First-principles data

GGA-PBEsol gives trigonal TiMo2CN2 in P-3m1, trigonal a resistivity times mean free path, ρλ (along c) of 13.77 10⁻¹⁶ Ω m².
GGA-PBE predicts that tetragonal ordered TiGa0.5Al0.5 in P4/mmm, tetragonal (+3% uniaxial strain along [110]) has a density of states within about 0.2 eV of the Fermi level of 0.832 states/eV per atom, a mean Fermi velocity of 3.479 10⁵ m/s, an energy relative to the unstrained cell of 5.771 meV/atom and a uniaxial stress, positive in tension of 3.815 GPa.
PET-MAD-S 1.6 (machine-learned potential) predicts that monoclinic ordered Mg0.5Zn0.5O in Cm, monoclinic (-1% uniaxial strain along [100]) has a volume of 12 Å³/atom.
r²SCAN gives trigonal Pb5SiC2 in P3m1, trigonal (+0.75% biaxial strain in the (0001) plane) a volume of 24 Å³/atom.
As measured, CuAl2 (I4/mcm) has a Poisson's ratio of 0.34 (4.2 K, ultrasonic pulse-echo) and a Debye temperature of 402 K (single crystal, from elastic constants, pulse-echo-overlap elastic constants at 4.2 K). GGA-PBEsol gives fluorite-type CuAl2 an elastic constant C44 of 65.52 GPa, a Poisson's ratio (Hill average) of 0.261, a longitudinal speed of sound in a polycrystal of 6.630 km/s, a transverse speed of sound in a polycrystal of 3.773 km/s and an elastic Debye temperature of 498.8 K.
In experiments on Ta2O5 (Pmmm) at ambient pressure, the volume is 12.73 Å³/atom (diffraction). optB88-vdW gives tetragonal Ta2O5 in I4/mmm, tetragonal (at 5 GPa) a volume of 18 Å³/atom.
In experiments on TiO2 (P42/mnm), the smallest direct gap is 3.2 eV (rutile). GW (G₀W₀@LDA) predicts that rutile TiO2 has a calculated smallest direct gap of 3.271 eV.
GGA-PBE gives TaNbSe3 in P21/m (+1.5% uniaxial strain along [010]) a longest distance from Ta to its first shell of neighbours of 2.739 Å and a mean transverse strain of -0.367 %.
r²SCAN predicts that NiAs-type NbS (+1% biaxial strain in the (0001) plane) has a strain normal to the (0001) plane of -0.768 %.
GGA-PBEsol gives CoAgAl2 in P4/mmm a formation energy of -0.4 eV/atom.
GGA-PBEsol gives rhombohedral Sr2LaTaO6 in R-3, rhombohedral a formation energy of -3.2 eV/atom.
r2SCAN+D3(BJ) predicts that triclinic ordered Sb2Se0.5Te2.5 in P1, triclinic (remark: doubtful: the gap is so narrow that the bands may be inverted) has a mean electron effective mass of 0.19 m_e.
r2SCAN+SOC gives hexagonal ordered Ta0.5Nb0.5N in P-6, hexagonal (+2.25% shear strain between [11-20] and [1-100]) a density of states within about 0.4 eV of the Fermi level of 0.114 states/eV per atom.
HSE06@PBE gives cubic Cs2LiIrC6N6 in Fm-3m, cubic (+3.6% biaxial strain in the (001) plane) a calculated band gap of 6.5 eV.
GGA-PBEsol predicts that orthorhombic GeC in Pmma, orthorhombic has a volume of 12 Å³/atom.
WC gives Na2MgSn in P63/mmc (remark: doubtful: the gap is so narrow that the bands may be crossed or inverted) a calculated smallest direct gap of 0.102 eV.